1. orthorhombic BaMn2NP (Cmcm, #63), at 10 GPa: DFT-r2SCAN (remark: not the ground state; doubtful) volume 15 Å³ per atom
2. cubic Y2Ir6B (Fm-3m, #225), ε_biax = +2% in the (001) plane: DFT-PBEsol volume 15 Å³ per atom
3. low-pressure Mg3BN3: PET-OMat-S (machine-learned potential) volume 13 Å³ per atom [expt.: volume = 12.46 Å³/atom (diffraction)]
4. rhombohedral Sc2V3Rh (R-3m, #166): SevenNet-0 (machine-learned potential) volume 17 Å³ per atom
5. tetragonal InAl4As4Sb (I-4m2, #119): DFT-HSE06 volume 25 Å³ per atom
6. rhombohedral Ge5Si8C (R3m, #160), ε_biax = -1% in the (0001) plane: vdW-DF volume 21 Å³ per atom
7. Fe2ZnSn4 (R-3m): DFT-PBEsol (remark: not the ground state) volume 19 Å³ per atom
8. Au7Cu (Fmmm): DFT-r2SCAN volume 17 Å³ per atom
9. monoclinic Hg3Sn3Se4Te2 (C2/m, #12): DFT-r2SCAN volume 27 Å³ per atom
10. tetragonal GeBi2Te4 (I-4m2, #119): GAM volume 37 Å³ per atom [expt.: GeBi2Te4 (R-3m): volume = 29.61 Å³/atom (diffraction)]
11. orthorhombic SiCP2 (Pmn2_1, #31): rev-vdW-DF2 volume 15 Å³ per atom
12. monoclinic GeTe2 (P2_1/c, #14): r²SCAN+D3(BJ) volume 33 Å³ per atom